{"formula": "InAlP2", "sg": "#156", "xc": "PET-OMAD-S (machine-learned potential)", "GH [GPa]": 34.08, "aggregate Young's modulus Y (VRH) [GPa]": 88.47, "C11 [GPa]": 120.0, "C12 [GPa]": 54.52, "C13 [GPa]": 40.27, "C33 [GPa]": 147.3}
{"formula": "VWN2", "sg": "#44", "xc": "r²SCAN", "E_f [eV atom⁻¹]": -0.86}
{"formula": "cubic BAs", "sg": "F-43m", "case": "at 12 GPa", "xc": "PBEsol on HSE06 bands + spin-orbit coupling", "directionally averaged electron mobility at room temperature [cm² V⁻¹ s⁻¹]": 1464, "μp at room temperature (isotropic average) [cm² V⁻¹ s⁻¹]": 2058}
{"formula": "RbLaS2", "sg": "#166", "xc": "DFT-LDA", "calculated energy band gap [eV]": 2.38, "lab value": "RbLaS2 (R-3m): optical gap 3.84 eV (at room temperature, from photoluminescence excitation spectra, on an Eu-doped single crystal)"}
{"formula": "GeSiC2", "sg": "#115", "case": "under biaxial strain of -1% in the (100) plane", "xc": "HSE06@PBE", "calculated minimum direct band gap [eV]": 2.558}
{"formula": "rhombohedral BaTiO3", "xc": "HSE", "calculated minimum direct band gap [eV]": 4.041, "lab value": "BaTiO3 (P4mm): smallest direct gap 3.05 eV (298 K, optical absorption)"}
{"formula": "rock-salt TiN", "sg": "#225", "case": "uniaxially strained by -1.2% along [110]", "xc": "r²SCAN", "V/N [Å³/atom]": 9.4, "lab value": "unstrained TiN (Fm-3m): volume 9.49 Å³/atom (diffraction)"}
{"formula": "Ti2CuAl", "sg": "#123", "xc": "PET-OMAD-S (machine-learned potential)", "frequency of the lowest Γ-point optical mode (negative values denote imaginary frequencies) [cm^-1]": 152.2}